Calculated properties

formula & space group & case & method & remark & calculated E_g [eV] & experiment \\
\hline
GaAl3N4 & R-3m & -1% biaxial strain in the (0001) plane & optB86b-vdW & - & 3.22 & Al0.75Ga0.25N (alloy, wurtzite, P63mc): band gap 5.25 eV (film, 300 K, deep-UV photoluminescence) \\
orthorhombic Mo4NbSi & Amm2, no. 38 & - & BEEF-vdW & - & 0.00 & - \\
Ti3InB & Pm-3m & - & LAK & - & 0.00 & - \\
CuBC4N4 & P-43m & +1.2% biaxial strain in the (111) plane & r²SCAN+D3(BJ) & - & 3.43 & - \\
tetragonal Au2BrI & P-42_1m, no. 113 & -1% uniaxial strain along [110] & DD-r²SCANH+SOC & - & 2.63 & - \\
orthorhombic Zr2CN & Pnnm, no. 58 & - & r²SCAN+SOC & - & 0.00 & - \\
Cd2Zn4SeS5 & P1 & +3% uniaxial strain along [001] & HSE & - & 2.53 & - \\
orthorhombic CdPb3Te4 & Pmmm, no. 47 & -1% biaxial strain in the (001) plane & HISS+SOC & - & 0.00 & - \\
Ba2NiCuAs2 & P-6m2 & - & sX-LDA & - & 0.00 & - \\
rhombohedral NbTi3C4 & R-3m, no. 166 & - & HSE & - & 0.00 & - \\
hexagonal CuRbSe & P6_3/mmc, no. 194 & - & HSE12 & - & 1.66 & - \\
monoclinic RuZr2Ge & P2_1/m, no. 11 & - & PBEsol+DMFT & - & 0.00 & - \\
rhombohedral zinc hexafluorostannate (ZnSnF6) & R-3, no. 148 & - & GW (G0W0 from r²SCAN) & - & 8.13 & - \\
hexagonal CSi3 & P-6m2, no. 187 & +2.25% biaxial strain in the (0001) plane & sX-LDA & - & 0.00 & - \\
NiAs-type BaO & P63/mmc & - & HSE & - & 3.68 & BaO (Fm-3m): band gap 4.2 eV (single crystal) \\
rhombohedral Cd2Mg2KP3 & R-3m, no. 166 & - & HSE & - & 1.41 & - \\
tetragonal SnIn2ZnN4 & I-4, no. 82 & - & r²SCANh & - & 0.72 & - \\
cubic PdCaF6 & Fm-3m, no. 225 & +2% biaxial strain in the (111) plane & PBEsol+DMFT & - & 3.58 & - \\
tetragonal Zn4HgS5 & I-4, no. 82 & -0.8% biaxial strain in the (001) plane & r²SCAN0 & - & 3.52 & - \\
orthorhombic Al2ZnAgLa & Imm2, no. 44 & - & WC & - & 0.00 & - \\
monoclinic W4S5Se3 & Pm, no. 6 & - & r²SCAN0 & doubtful & 0.59 & - \\
orthorhombic cadmium diarsenide (CdAs2) & Pna2_1, no. 33 & - & HSE & - & 1.61 & CdAs2 (I4122): band gap 1.0 eV (approximate value, crystalline) \\
monoclinic BeBaSiO4 & Cm, no. 8 & - & DD-PBE0 & - & 7.85 & - \\
cubic IrAgRb2F6 & Fm-3m, no. 225 & - & HSE & - & 3.62 & - \\
rhombohedral BiCsS2 & R3m, no. 160 & - & SCAN & - & 1.42 & BiCsS2 (β, CsSbS2 type, P21/c): band gap 1.43 eV \\
monoclinic rubidium bisulfide (RbHS) & P2_1/m, no. 11 & +0.75% biaxial strain in the (010) plane & r²SCAN+D3(BJ)-ATM & - & 3.70 & - \\
tetragonal Zn2AuCaSi & I4mm, no. 107 & -3.6% uniaxial strain along [100], other dimensions held & HSE & - & 0.00 & - \\
SrSnO3 & R-3c & - & HSE & - & 3.51 & SrSnO3 (Pnma): band gap 4.1 eV \\
cubic Ag3SbO4 & P-43n, no. 218 & - & HSE & doubtful & 0.69 & - \\
half-Heusler IrZrSb & - & on the lattice of ZrIrBi & HSE & - & 1.92 & unstrained IrZrSb (F-43m): optical gap 1.9 eV (diffuse reflectance) \\
V3Mo & P4/mmm & - & DFT-LDA & - & 0.00 & - \\
orthorhombic LiAgRh4 & Pmmm, no. 47 & - & HISS+SOC & - & 0.00 & - \\